We ran r2SCAN+rVV10 shifted to the HSE06 gap on ThH2Br2 (#166) and found that its refractive index at 589 nm (E ⊥ c) is 2.31 and its refractive index at 589 nm for light polarized along c is 2.21.
We ran r²SCAN on CoAuSnSe3 (#63) and found that its calculated density is 7.79 g/cm³.
As measured, AgGaTe2 (I-42d) has a band gap of 1.15 eV. As measured, AgGaTe2 (chalcopyrite, I-42d) has a band gap of 1.31 eV (300 K, direct). When AgGaTe2 (P21/c) is calculated with HSE06, the theoretical smallest direct gap is 1.33 eV, the bandgap calculated with spin–orbit coupling (SOC) is 1.14 eV and the theoretical minimum direct band gap with spin-orbit coupling is 1.14 eV.
When FrCoS2 (#71) is calculated with r2SCAN+rVV10, the formation energy per atom is -0.83 eV/atom.